DFT results

orthorhombic tridymite (silicon(IV) oxide) [C222_1], under uniaxial strain of +3% in the [010] direction, other dimensions fixed by DFT-PBEsol => theoretical direct band gap 5.528 eV [observed: unstrained SiO2 (P42/mnm): optical gap 8.75 eV (single crystal, 290 K, optical absorption threshold)]
cadmium(II) selenide (CdSe) [F-43m], using the CdS cell parameters by GW (G0W0 from PBE) => theoretical direct band gap 1.606 eV [observed: unstrained CdSe (zincblende, F-43m): band gap 1.7 eV (300 K)]
ScSbSe2Te, two-dimensional structure, biaxial in-plane strain ε = +1% by hybrid DFT (HSE06) => theoretical direct band gap 1.129 eV
cuprite-type Ag2O [Pn-3m] by HSE03 => theoretical direct band gap 1.056 eV [observed: band gap 1.2 eV (approximate value)]
In6P5As [C222], (001) biaxial strain, ε = +2.4% by DFT (r2SCAN) => theoretical direct band gap 0.589 eV
InGaAl2N4 [Cm], (001) biaxial strain, ε = +0.8% by DFT-PBE => theoretical direct band gap 1.751 eV
BaCa2Ti3O9 [Cmmm], +1.5% (100) biaxial strain, out-of-plane dimension fixed by DFT-PBE => theoretical direct band gap 1.979 eV
Ge3SiO8 [Cmmm], (001) biaxial strain, ε = +1% by DFT-PBEsol => theoretical direct band gap 2.123 eV
MgZnSi2O6 [Cm] by revPBE => theoretical direct band gap 3.640 eV
Sc2NbSbO8 [Cm] by r2SCAN+D3(BJ) => theoretical direct band gap 4.161 eV
La3Ti2N3O4 [I-4m2], at 4 GPa by PBEsol0 => theoretical direct band gap 2.863 eV
GeSi3O8 [Cmmm] by rSCAN => theoretical direct band gap 4.645 eV
Si2AsP, two-dimensional structure, biaxial in-plane strain ε = +4% by hybrid DFT (HSE06) => theoretical direct band gap 2.177 eV
GeSi2O6 [C222], (010) biaxial strain, ε = -1.6% by MS2 => theoretical direct band gap 4.873 eV
orthorhombic iron disulphide, uniaxially strained by -1.6% along [001] by DFT (LDA) => theoretical direct band gap 1.186 eV
AgScSe2 [I4_1/amd] by DFT-PBE => theoretical direct band gap 1.070 eV
titanium(IV) oxide (TiO2) [P6_222], (10-10) biaxial strain, ε = +2% by B3LYP => theoretical direct band gap 5.070 eV [observed: unstrained TiO2 (anatase, I41/amd): smallest direct gap 3.5 eV]
Ge4P2BrCl, two-dimensional structure by hybrid DFT (HSE06) => theoretical direct band gap 1.849 eV
MgGeTe3 [Pm], +2.4% (001) biaxial strain, out-of-plane dimension fixed by rev-vdW-DF2 => theoretical direct band gap 0.449 eV
MgCd2SnS4 [P3m1] by DFT-PBE => theoretical direct band gap 1.430 eV
BaAl2ZrO6 [P4/mmm] by DFT (r2SCAN) => theoretical direct band gap 2.540 eV
Ga2AlP3 [I-4m2] by DFT-PBEsol => theoretical direct band gap 1.704 eV
HfGeSi4N8 [R3m], (10-10) biaxial strain, ε = -3% by GFN1-xTB (tight binding) => theoretical direct band gap 1.782 eV
wurtzite zinc monoxide, uniaxially strained by +2.4% along [0001] by GW (G0W0 from PBEsol) => theoretical direct band gap 1.776 eV [observed: unstrained ZnO (wurtzite, P63mc): band gap 3.44 eV (direct, low temperature)]
rutile-type zirconium oxide by hybrid DFT (HSE06) => theoretical direct band gap 5.321 eV [observed: ZrO2 (monoclinic, P21/c): smallest direct gap 5.3 eV (electron energy loss spectroscopy)]
3R-tungsten(IV) sulfide, -2.25% (0001) biaxial strain, out-of-plane dimension fixed by PBEsol+D3(BJ) => theoretical direct band gap 2.196 eV [observed: unstrained WS2 (3R, R3m): smallest direct gap 2.06 eV (77 K, A exciton transition energy, exciton binding not added)]
In2Ga3Sb3N8 [Pm] by rSCAN => theoretical direct band gap 1.080 eV
h-BN [P63/mmc], +1.6% uniaxial strain along [11-20], other dimensions held by GW (G0W0 from PBE) => theoretical direct band gap 5.021 eV [observed: BN (hexagonal (h-BN), P63/mmc): smallest direct gap 6.45 eV (film, doped, 300 K, photocurrent excitation spectroscopy)]
GeSiN2O [Cm], +2% biaxial strain in the (001) plane, other dimensions held by HSE06@PBE => theoretical direct band gap 4.856 eV
HfZr2SiO8 [Pm] by DFT (r2SCAN) => theoretical direct band gap 3.377 eV
tetragonal zirconium oxide sulfide [P4/nmm], uniaxially strained by -2% along [110] by PBE0 => theoretical direct band gap 2.172 eV
Ga3AlP4 [Pmm2] by GW (G0W0 from PBE) => theoretical direct band gap 2.147 eV